Simulation summary

1. Ag2CuIn in P3m1: r2SCAN volume 17.5 Å³ per atom
2. CS14 in R-3m, at p = 0.5 GPa: r²SCAN+D3(BJ) (remark: without LO-TO splitting) top optical phonon 1552 cm⁻¹
3. Mg5TaO6 in C2/m: PBEsol (remark: doubtful: a missing or small moment may come from starting with too little spin, or none) volume 9.8 Å³ per atom
4. theta-aluminum oxide, uniaxial strain ∥ [100]: +1.2%: BEEF-vdW volume 9.7 Å³ per atom [experiment: unstrained Al2O3 (C2/m): volume 9.37 Å³/atom (diffraction)]
5. Nb2BiS6 in C2/m: r2SCAN shortest distance from Nb to its first shell of neighbours 2.392 Å, longest distance from Nb to its first shell of neighbours 2.544 Å
6. Fe3CoPd2 in C2/m: PBEsol density of states within about 0.2 eV of the Fermi level 0.828 states/eV per atom, spin polarisation near the Fermi level -64.69 %, shear modulus (Hill average) 71.06 GPa, Young's modulus (Hill average) 190.6 GPa, largest spin moment on one atom 2.846 μB, Poisson's ratio (Hill average) 0.341
7. BaPdS2 in Cmcm: optB88-vdW calculated band gap 0.18 eV
8. epsilon-ditungsten carbide: r2SCAN volume 12.5 Å³ per atom
9. Pt3SeS5 in R3: WC (remark: doubtful: it includes the strain energy of another functional's geometry) energy of formation -0.40 eV per atom
10. Sn2Se3 (tin sesquiselenide) in R-3m: rVV10 density of states within about 0.2 eV of the Fermi level 0.472 states/eV per atom, shear modulus (Hill average) 7.19 GPa, Young's modulus (Hill average) 20.39 GPa, elastic constant C11 69.67 GPa, elastic constant C12 34.50 GPa, elastic constant C13 31.55 GPa
11. Nb3GaN in Cmcm: r²SCAN+SOC density of states within about 0.2 eV of the Fermi level 0.465 states/eV per atom
12. ZrTiPt2Si2 in R3m: r2SCAN calculated smallest direct gap 1.609 eV